{"formula": "BeNaAgSiSe4", "sg": "I-4", "case": "-0.8% uniaxial strain along [110]", "xc": "DFT (PBEsol)", "remark": "without LO-TO splitting", "highest zone-center phonon [cm⁻¹]": 502}
{"formula": "LaCoP", "sg": "I4_1md", "case": "-1.6% isotropic strain within the (001) plane", "xc": "PET-OMat-S (machine-learned potential)", "remark": "without LO-TO splitting", "highest zone-center phonon [cm⁻¹]": 310}
{"formula": "rutile SnO2", "sg": "P42/mnm", "case": "+1% biaxial strain in the (100) plane", "xc": "rigid-ion Morse (force field)", "remark": "without LO-TO splitting", "highest zone-center phonon [cm⁻¹]": 848, "experiment": "unstrained SnO2 (rutile, P42/mnm): highest zone-centre phonon 779.2 cm⁻¹ (powder, Raman)"}
{"formula": "ZnPtAs", "sg": "F-43m", "case": "on the lattice of MgPtAs", "xc": "DFT (PBEsol)", "remark": "without LO-TO splitting", "highest zone-center phonon [cm⁻¹]": 141}
{"formula": "Ti2MoAl", "sg": "Ama2", "xc": "PET-MAD-S 1.6 (machine-learned potential)", "remark": "without LO-TO splitting", "highest zone-center phonon [cm⁻¹]": 323}
{"formula": "ordered Ga0.5Al0.5As", "sg": "C2/m", "xc": "DFT (r2SCAN)", "remark": "without LO-TO splitting", "highest zone-center phonon [cm⁻¹]": 361}
{"formula": "TiPtO4", "sg": "I4_1md", "xc": "SevenNet-l3i5 (machine-learned potential)", "remark": "without LO-TO splitting", "highest zone-center phonon [cm⁻¹]": 757}
{"formula": "Ba2Cu3S5", "sg": "Cmmm", "xc": "DFT (PBEsol)", "remark": "without LO-TO splitting", "highest zone-center phonon [cm⁻¹]": 358}
{"formula": "WSe3", "sg": "Pm-3m", "case": "(001) plane strained biaxially by +2.4%, remaining dimensions unchanged", "xc": "GFN1-xTB (tight binding)", "remark": "without LO-TO splitting", "highest zone-center phonon [cm⁻¹]": 256}
{"formula": "YGa3N4", "sg": "Pmm2", "case": "on the lattice of InGa3N4", "xc": "hybrid DFT (HSE06)", "remark": "without LO-TO splitting", "highest zone-center phonon [cm⁻¹]": 733}
{"formula": "Mg2SnGeN4", "sg": "I-4", "xc": "B3LYP", "remark": "without LO-TO splitting", "highest zone-center phonon [cm⁻¹]": 698}
{"formula": "Sn4SSeTe2", "sg": "R-3m", "case": "fixed Pb4SSeTe2 cell", "xc": "DFT (PBEsol)", "remark": "without LO-TO splitting", "highest zone-center phonon [cm⁻¹]": 171}